Simulation summary

SevenNet-0 (machine-learned potential) gives CrB-type SrSi in Cmcm an enthalpy of formation of -0.5 eV atom⁻¹. Experiment gives SrSi (Cmcm) a formation enthalpy of -103.4 kJ/mol (powder, 298 K, Knudsen effusion mass spectrometry and weight loss).
PET-OMat-S (machine-learned potential) gives a two-dimensional crystal of Sn3PbS2Se2 an enthalpy of formation of -0.4 eV atom⁻¹.
DFT (PBEsol) gives Sn3PtSe8 in #166 (remark: doubtful: the gap is so narrow that the bands may be inverted) a CBM effective mass of 0.59 m₀.
PBE0 gives the point defect Sn_As in CaAs2O6 in #162 (on 1 of 6 sublattice sites) a calculated widest DOS gap near the Fermi level E_F of 4.964 eV, a calculated E_LUMO − E_HOMO of 0.000 eV, a total magnetic moment per cell of 1 Bohr magnetons and a maximum local spin moment of 0.083 Bohr magnetons.
vdW-DF-cx predicts that a neutral H interstitial in SiGe5N8 in Pm (28-atom cell, from the pure elements) (remark: doubtful: it includes the strain energy of another functional's geometry) has a formation energy of 2.2 eV.
PBE+D3(BJ) predicts that the (11-20) face of ordered Na0.75Li0.25S in #187 (film thickness 6.5 Å) has a calculated electronic band gap of 1.3 eV.
DFT (PBEsol) gives a (100) film of Co4Pd3 (about 10 Å thick ({211} on the underlying cubic axes), with Ni for the outermost Pd) a WF of 4.7 eV.
DFT (r2SCAN) predicts that lutetium orthoaluminate in #161 (remark: doubtful) has a direction-averaged hole mass m_h (harmonic mean) of 0.926 m₀.
DFT (PBEsol) predicts that rock-salt ZrN in Fm-3m has a lattice parameter along the a axis of 4.552 Å, a volumetric mass density of 7.410 g/cc, a ⟨d_NN⟩ of 2.276 Å and a minimum interatomic distance of 2.276 Å. Measurements on it find a = 4.577 Å (fcc) and a density of 7.37 g/cm³.
DFT (PBE) gives the (010) face of BaCa5 in #12 (film thickness 12.0 Å) an electronic density of states near the Fermi level (within about 0.2 eV) of 1.424 states/eV per atom.
DFT (r2SCAN) gives the point defect V_Ga^× (site 1 of 3) in ordered In0.5Ga1.5O3 in #146 (40-atom simulation cell) a calculated widest DOS gap near the Fermi level E_F of 2.012 eV and a calculated E_LUMO − E_HOMO of 0.435 eV. When In0.5Ga1.5O3 (alloy) is measured, the band gap is 4.55 eV (PLD film).
DFT (PBEsol) predicts that a neutral Mg vacancy (6-fold site) in Mg3P2 in P-3m1 (30-atom cell, Mg-rich) (remark: doubtful) has a formation energy of 3.4 eV.
RPBE predicts that the (111) surface of Ag in Fm-3m (4.8 Å film) has a WF of 4.4 eV. As measured, it has a work function of 4.5 eV (single crystal, (111) face, 298 K, UPS secondary electron cutoff).
HSEsol gives the (11-20) face of rhombohedral tetraaluminium tricarbide (film thickness 8.3 Å) a calculated electronic band gap of 1.7 eV. Experiment gives bulk Al4C3 (R-3m) a band gap of 3.0 eV (approximate value).
PBE+D3(BJ) gives the point defect V_Se^× (next to 3 Pt) in TiPtSe4 in #164 (24-site supercell, all Δμ = 0 relative to the elemental phases) a formation energy of 1.9 eV.
HSE06@PBE gives the (0001) face of hexagonal lanthanum trichloride (film thickness 4.4 Å) an electron affinity χ of 2.0 eV.